At the HSE06 level, trigonal Co9Ta2Ti in P-3m1 (-3% biaxial strain in the (0001) plane) shows a volume of 10.9 Å³/atom.

According to HSE06, GaAl4N2P3 in I-4m2 (-1.6% biaxial strain in the (001) plane) has a volume of 15.5 Å³/atom.

At the PBEsol level, orthorhombic GeSc in Pnma shows an electron-phonon coupling constant λ of 0.226 and an electrons' mean free path at 300 K of 8.834 nm.

At the r2SCAN+D3(BJ) level, V2Sn in I4/mmm shows a volume of 15.4 Å³/atom.

At the PBEsol+DMFT level, ScMnFeCo3 in R3m shows a calculated band gap of 0.00 eV.

According to PBEsol, rhombohedral CuLaZn2 in R3m (on the lattice of LaPtZn2) has a resistivity times mean free path, ρλ (in the basal plane) of 12.84 10⁻¹⁶ Ω m² and a resistivity times mean free path, ρλ (along c) of 22.71 10⁻¹⁶ Ω m².

According to HSE06, V2In in I4/mmm (-3% biaxial strain in the (001) plane, other dimensions held) has a calculated band gap of 0.00 eV.

According to LDA, KTaO3 in Pm-3m (+1% uniaxial strain along [110]) has a volume of 12.4 Å³/atom. When unstrained KTaO3 (Pm-3m) is measured, the volume is 12.69 Å³/atom (298 K, diffraction).

At the GW (G0W0@r2SCAN) level, In2GaSbAs2 in Imm2 shows a calculated smallest direct gap of 0.502 eV.

At the r2SCAN+SOC level, tetragonal Al3Fe4 in I4/mmm shows a density of states within about 0.2 eV of the Fermi level of 0.445 states/eV per atom, a largest spin moment on one atom of 2.603 μB and a largest orbital moment on one atom, in size of 0.049 μB.

At the PBEsol level, Ce4Mn4SiGe3 in I4mm (at 15 GPa) (remark: doubtful: two programs disagree under PBEsol) shows a density of states within about 0.4 eV of the Fermi level of 1.681 states/eV per atom.

According to DD-RSH-CAM, cubic F6MnTi in Fm-3m (+2% uniaxial strain along [111], other dimensions held) has a largest spin moment on one atom of 4.587 μB.

At the PET-MAD-S 1.6 (machine-learned potential) level, tetragonal Ag2PdY3 in P4/mmm (at 1 GPa) shows a volume of 22.8 Å³/atom.

At the PET-OMAD-S (machine-learned potential) level, tetragonal Hf2Sn in I4/mmm shows a lowest optical phonon at the zone centre (negative if imaginary) of 145.3 cm⁻¹.

At the r²SCAN level, Co2C in Pnnm (-2.25% biaxial strain in the (001) plane) shows a density of states within about 0.2 eV of the Fermi level of 0.840 states/eV per atom, an energy relative to the unstrained cell of 13.39 meV/atom and a mean in-plane stress, positive in tension of -11.12 GPa.

At the r²SCAN level, rhombohedral AsIn2N in R3m shows a density of states within about 0.2 eV of the Fermi level of 0.160 states/eV per atom and a mean Fermi velocity of 3.675 10⁵ m/s.

At the PBEsol level, Sn2SiC in Cm (remark: doubtful: it relaxed to a cell whose proportions differ from the given one's by over 8%) shows a volume of 21.2 Å³/atom.

According to PET-OMAD-S (machine-learned potential), tetragonal ordered Ge0.2Sn0.8Se0.2Te0.8 in I4mm has an energy of formation of -0.27 eV/atom.

According to LDA, CsKTe in R-3m (remark: doubtful) has a hole mass (harmonic mean over directions) of 2.954 m_e.

At the MVS level, monoclinic Hg4MgS5SeZn in Cm shows a mean electron mass of 0.16 m_e.

According to r²SCAN, monoclinic GeLi2Se4Th in P2/m has a density of 5.554 g/cm³, a mean distance to the nearest neighbour of 2.836 Å, a lattice constant a of 6.823 Å, a lattice constant b of 4.156 Å, a lattice constant c of 7.098 Å and a β of the conventional cell of 109.5 °.

At the BLYP level, Ni3N in P6322 shows a density of states within about 0.2 eV of the Fermi level of 0.591 states/eV per atom.

At the r²SCAN level, orthorhombic AsGeHgP in I2_12_12_1 shows an energy of formation of 0.00 eV/atom.

At the SCAN+rVV10 level, rhombohedral BeLiP in R-3m (remark: doubtful: the cell isn't fully relaxed) shows a volume of 13.1 Å³/atom. As measured, BeLiP (P4/nmm) has a volume of 13.15 Å³/atom (diffraction).